| compound | space group | system | theory | cell volume per atom [Å³ per atom] | experiment |
|---|---|---|---|---|---|
| O3 Pb1 Rb2 | Cmc21, orthorhombic | - | r²SCAN+rVV10 | 20.0 | volume = 20.34 Å³/atom (diffraction) |
| Fe2RhSi | R-3m | - | r2SCAN | 12.0 | - |
| Mn2 O6 Ra1 Th1 | Pmc21, orthorhombic | - | r2SCAN | 12.6 | - |
| Mn1 Ta1 V1 | Imma, orthorhombic | - | r2SCAN | 14.2 | - |
| Au2 O2 Pb1 | C2/c, monoclinic | - | r²SCAN+rVV10 | 17.5 | - |
| B2 K1 Si1 | I4/mmm, tetragonal | - | r2SCAN | 18.2 | - |
| C1 I1 La1 N2 | P21/m, monoclinic | - | r²SCAN+rVV10 | 19.9 | - |
| Cs1 Lu1 O2 | P63/mmc, hexagonal | - | HSE06 | 17.7 | - |
| cryolite-type Na3GdCl6 | P21/c, monoclinic | - | PBE | 26.7 | - |
| Ir1 Mn3 Si1 | P213, cubic | - | r2SCAN | 13.9 | - |
| Eu1 F1 I1 | Pnma, orthorhombic | - | r²SCAN+rVV10 | 26.4 | - |
| Al1 Cs1 Se3 Zn1 | C2221, orthorhombic | - | r2SCAN | 31.0 | - |
| I1 La3 Sn2 | C2/m, monoclinic | - | PBE | 35.9 | - |
| Ag3 Cs1 Se2 | C2/m, monoclinic | - | r²SCAN+rVV10 | 25.7 | - |
| CaO4H4(O2) | P-1 | no spin | r2SCAN | 11.1 | - |
| Os1 W1 | P-6m2, hexagonal | - | PBE | 15.2 | - |